Computed values

Compound; Symmetry; System; measured; Method; Mean atomic volume [Å3/atom]
Pd2LuSi2; I4/mmm; -; -; rSCAN; 17
ZnBeS2; P-4m2; -1.2% uniaxial strain along [100]; -; PET-OMAD-S (machine-learned potential); 16
NiPtAl; I4mm; -; -; PW91; 13
c-Si; -; -; volume = 20.02 Å³/atom (diffraction); spline MEAM (force field); 20
B2 CuPd; -; +3% biaxial strain in the (110) plane; unstrained CuPd (Pm-3m): volume = 13.34 Å³/atom (diffraction); DFT-PBE; 14
B2 InRh; -; -; volume = 16.32 Å³/atom (diffraction); revPBE; 18
ordered Hf0.25Ti0.75B2; P6/mmm; -; -; DFT (LDA); 9
Sc6InSnC2; Fm-3m; -; -; PET-OMAD-S (machine-learned potential); 18
B1 TaC; -; -; volume = 11.04 Å³/atom (diffraction); DFT-r2SCAN; 11
AlAgTe2; I-42d; -; volume = 29.31 Å³/atom (diffraction); DFT-PBEsol; 30
Ga2NP; Pmc21; -; -; WC; 15
PbS; P63/mmc; -; PbS (Fm-3m): volume = 25.91 Å³/atom (150 K, diffraction); DFT-PBEsol; 26
SnPdMgLi; F-43m; -; volume = 16.54 Å³/atom (diffraction); DFT-PBEsol; 17
B2NP; P-4m2; +1% uniaxial strain along [001]; -; GFN1-xTB (tight binding); 9
LuAsO3; R-3c; -; -; SevenNet-l3i5 (machine-learned potential); 14
WZrC; P3m1; -; -; PET-OMat-S (machine-learned potential); 14
ordered Zr0.5Ti0.5N; P-6m2; -; -; MACE-MPA-0 (machine-learned potential); 11
CSi3; P3m1; -; -; DFT-PBE; 15
α′-InAg3; Pm-3m; at 2.5 GPa; InAg3 (Pm-3m) at ambient pressure: volume = 17.79 Å³/atom (diffraction); DFT-PBEsol; 17
Be; P63/mmc; -; volume = 8.11 Å³/atom (diffraction); PET-MAD-S 1.6 (machine-learned potential); 8
cubic BAs; -; +1.2% biaxial strain in the (110) plane; unstrained BAs (F-43m): volume = 13.63 Å³/atom (diffraction); MACE-MPA-0 (machine-learned potential); 14
hcp La; P63/mmc; -; La (Fm-3m): volume = 37.03 Å³/atom (diffraction); DFT-PBEsol; 35
AlBPSb; P3m1; +0.8% uniaxial strain along [0001]; -; MACE-MPA-0 (machine-learned potential); 20
ordered Ge0.75Si0.25; P-4m2; -; -; MACE-MPA-0 (machine-learned potential); 22